When Sn (Fd-3m) is measured, the bulk modulus is 43 GPa (diamond cubic (alpha)).
Q: What does PBE give for diamond cubic tin?
A: The bulk modulus B is 36 GPa.

Experimentally, InN (Fm-3m) has a bulk modulus of 170 GPa (rocksalt).
Task: estimate the PBEsol result for B1 indium nitride.
Answer: bulk modulus B 182 GPa

Q: What does PET-OMAD-S (machine-learned potential) give for W3Nb2 in Fmmm?
A: The bulk modulus B is 224 GPa.

Q: What does GFN1-xTB (tight binding) give for MoSi₄C₅ in #156?
A: The bulk modulus B is 173 GPa.

Task: estimate the MACE-MPA-0 (machine-learned potential) result for InScO₃ in #161.
Answer: bulk modulus B 162 GPa

Task: estimate the GFN1-xTB (tight binding) result for NbMo₃S₆Se₂ in #6 (remark: doubtful: it relaxed to a cell whose proportions differ from the given one's by over 8%).
Answer: bulk modulus B 52 GPa

Q: What does PET-OMat-S (machine-learned potential) give for Ir₃NiGe₂Si₂ in #6?
A: The bulk modulus B is 173 GPa.

Experiment gives unstrained HfS2 (P-3m1) a bulk modulus of 31.9 GPa.
Task: estimate the optB88-vdW result for HfS₂ (hafnium disulfide) in #164 (on the lattice of HfSe2).
Answer: bulk modulus B 15 GPa

Task: estimate the SevenNet-l3i5 (machine-learned potential) result for MgZnO₂ in #26.
Answer: bulk modulus B 120 GPa

Q: What does LDA give for InAlO3 in R32?
A: The bulk modulus B is 216 GPa.

Q: What does MACE-MPA-0 (machine-learned potential) give for Ag₂HgO₂ in #139?
A: The bulk modulus B is 73 GPa.

Task: estimate the PET-OMat-S (machine-learned potential) result for Au₃Pd₃Sn₂ in #6.
Answer: bulk modulus B 119 GPa

Task: estimate the PET-OMat-S (machine-learned potential) result for ScIn₃Ga₂N₆ in #8.
Answer: bulk modulus B 132 GPa

Task: estimate the PBEsol result for AgAl in R-3m.
Answer: bulk modulus B 104 GPa

Task: estimate the GFN1-xTB (tight binding) result for CuAu-ordered Ga2PAs in P-4m2 (on the lattice of Al2PAs).
Answer: bulk modulus B 92 GPa

As measured, Y2Si2O7 (P21/c) has a bulk modulus of 112 GPa (γ, ceramic).
Q: What does r2SCAN+rVV10 give for gamma-Y2Si2O7 in P21/c?
A: The bulk modulus B is 145 GPa.

Q: What does GFN1-xTB (tight binding) give for TaW₂MoSe₈ in #25?
A: The bulk modulus B is 54 GPa.

Task: estimate the PET-OMAD-S (machine-learned potential) result for RuLiGa₂ in #225.
Answer: bulk modulus B 118 GPa

Task: estimate the MACE-MPA-0 (machine-learned potential) result for VZr2CN2 in I4mm.
Answer: bulk modulus B 233 GPa

Q: What does PBEsol give for fluorite-type nickel disilicide?
A: The bulk modulus B is 158 GPa.

Task: estimate the MACE-MPA-0 (machine-learned potential) result for In₃P₂As in #156.
Answer: bulk modulus B 63 GPa

Q: What does PBE give for CuAu-ordered InGaSb₂?
A: The bulk modulus B is 40 GPa.

Task: estimate the MACE-MPA-0 (machine-learned potential) result for Fe₃Ag₂Co₃Ga₂ in #99.
Answer: bulk modulus B 121 GPa

Q: What does MACE-MPA-0 (machine-learned potential) give for HgSO₄ (mercuric sulfate) in #31?
A: The bulk modulus B is 48 GPa.

Task: estimate the SevenNet-l3i5 (machine-learned potential) result for Sr₂AlNbO₆ (strontium aluminum niobate) in #123.
Answer: bulk modulus B 162 GPa

Q: What does MACE-MPA-0 (machine-learned potential) give for Ta4CoAl7 in Imm2?
A: The bulk modulus B is 158 GPa.

Task: estimate the vdW-DF2 result for Ti₂GeO₆ in #5.
Answer: bulk modulus B 19 GPa

Q: What does LDA give for Zn2SeTe in R3m?
A: The bulk modulus B is 62 GPa.

Q: What does PET-OMat-S (machine-learned potential) give for ZrV2TaSi8 in C222?
A: The bulk modulus B is 160 GPa.

Q: What does PET-OMAD-S (machine-learned potential) give for LaGa2N3 in P-3m1?
A: The bulk modulus B is 174 GPa.

Task: estimate the PET-OMAD-S (machine-learned potential) result for Hg₂STe in #160.
Answer: bulk modulus B 46 GPa

Task: estimate the Stillinger-Weber (force field) result for CdZn3S4 in P-43m.
Answer: bulk modulus B 85 GPa